DFT results

We ran PET-OMat-S (machine-learned potential) on PtCu5Al2 [R-3m, rhombohedral] and found that its cell volume per atom is 12.9 Å³/atom.

When 2H-germanium is calculated with Tersoff (force field), the cell volume per atom is 22.6 Å³/atom. In the lab, Ge (Fd-3m) shows a volume of 22.63 Å³/atom (diffraction).

When TaRu2 [Fd-3m] is calculated with PBE, the cell volume per atom is 15.5 Å³/atom.

We ran rSCAN on rhombohedral germanium monoselenide [R3m, rhombohedral] ((0001) plane strained biaxially by +1%) (remark: doubtful: it relaxed to a cell whose proportions differ from the given one's by over 8%) and found that its cell volume per atom is 23.8 Å³/atom. In the lab, unstrained GeSe (Pnma) shows a volume of 22.57 Å³/atom (diffraction).

We ran WC on ruthenium oxide [P42/mnm, tetragonal] and found that its cell volume per atom is 10.4 Å³/atom. In experiments on it, the volume is 10.46 Å³/atom (diffraction).

We ran GFN1-xTB (tight binding) on Sn2GeSi [Pmm2, orthorhombic] (-1.5% [100] uniaxial strain) and found that its cell volume per atom is 27.5 Å³/atom.

When cubic perovskite lead hafnate is calculated with PBEsol, the cell volume per atom is 13.9 Å³/atom. In experiments on PbHfO3 (Pbam), the volume is 14.12 Å³/atom (diffraction).

When HfZrGeO6 [P3m1, trigonal] is calculated with PBE, the cell volume per atom is 10.5 Å³/atom.

When Si4GeC3 [P-43m, cubic] is calculated with PBE, the cell volume per atom is 12.9 Å³/atom.

We ran PBEsol on YSc2InN4 [I-4m2, tetragonal] (-2% [110] uniaxial strain) and found that its cell volume per atom is 12.2 Å³/atom.

We ran PBEsol on HfV2O7 [Pa-3] (+2.4% biaxial strain in the (111) plane) and found that its cell volume per atom is 17.8 Å³/atom. When unstrained HfV2O7 (Pa-3) is measured, the volume is 16.77 Å³/atom (diffraction).

We ran PET-OMat-S (machine-learned potential) on Eu2HgBi [Fm-3m, cubic] and found that its cell volume per atom is 31.8 Å³/atom.

When InGaN2 [P4/mmm] (at 10 GPa) is calculated with SevenNet-l3i5 (machine-learned potential), the cell volume per atom is 11.1 Å³/atom.

When SrIn2Ag [P4/mmm, tetragonal] (+1.5% [100] uniaxial strain) is calculated with PBE, the cell volume per atom is 27.0 Å³/atom.

We ran WC on InGaAl2O6 [R3] and found that its cell volume per atom is 10.0 Å³/atom.

When RuPt4 [I4/mmm] (+0.75% biaxial strain in the (001) plane) is calculated with PBE, the cell volume per atom is 15.3 Å³/atom.

When AlBiO4 [P3221] is calculated with PBEsol, the cell volume per atom is 15.3 Å³/atom.

When GaAlPAs [Pmm2, orthorhombic] (-0.8% [010] uniaxial strain) is calculated with GFN1-xTB (tight binding), the cell volume per atom is 22.1 Å³/atom.

When nickel beryllide [Pm-3m, cubic] is calculated with PBE, the cell volume per atom is 8.9 Å³/atom.

When zinc germanium nitride [R3m, rhombohedral] (under an applied pressure of 12 GPa) is calculated with PET-OMAD-S+D3(BJ) (machine-learned potential), the cell volume per atom is 10.6 Å³/atom. As measured, ZnGeN2 (Pna21) at ambient pressure has a volume of 11.40 Å³/atom (diffraction).

We ran PET-MAD-S 1.6 (machine-learned potential) on GeSi4C4Sn [P3m1, trigonal] and found that its cell volume per atom is 13.2 Å³/atom.

When HfWO5 [Pmn21] is calculated with r2SCAN, the cell volume per atom is 14.2 Å³/atom.

When zinc blende gallium(III) nitride is calculated with MACE-MPA-0 (machine-learned potential), the cell volume per atom is 11.7 Å³/atom. Measurements on GaN (P63mc) find a volume of 11.52 Å³/atom (diffraction).

We ran PBEsol on CuPt-ordered InGaSb2 (under an applied pressure of 2 GPa) and found that its cell volume per atom is 30.4 Å³/atom.

We ran LDA on HfWN2 [P-6m2] (+1% biaxial strain in the (10-10) plane) and found that its cell volume per atom is 10.7 Å³/atom.

When InAg3O2 [Cmme, orthorhombic] (under an applied pressure of 8 GPa) is calculated with PET-OMat-S (machine-learned potential), the cell volume per atom is 16.2 Å³/atom.

We ran PBE+U on CoF2 [P42/mnm] and found that its cell volume per atom is 12.0 Å³/atom. When it is measured, the volume is 11.69 Å³/atom (diffraction).

When WGe2 [I4/mmm] is calculated with PBE, the cell volume per atom is 15.6 Å³/atom.

When Mn2ZrTiO6 [R3, rhombohedral] ((0001) plane strained biaxially by -1.5%) is calculated with LDA, the cell volume per atom is 10.6 Å³/atom.

We ran PET-OMat-S (machine-learned potential) on Cu3Au-type MnNi3 ((111) plane strained biaxially by +1%) and found that its cell volume per atom is 11.4 Å³/atom. Experiment gives unstrained MnNi3 (Pm-3m) a volume of 11.60 Å³/atom (diffraction).

When AgTe [Fm-3m, cubic] is calculated with PBE, the cell volume per atom is 25.0 Å³/atom. In the lab, AgTe (Pnma) shows a volume of 25.74 Å³/atom (diffraction).

We ran MACE-MPA-0+D3(BJ) (machine-learned potential) on WMoS4 [P-6m2, hexagonal] ((0001) plane strained biaxially by +1%) and found that its cell volume per atom is 18.1 Å³/atom.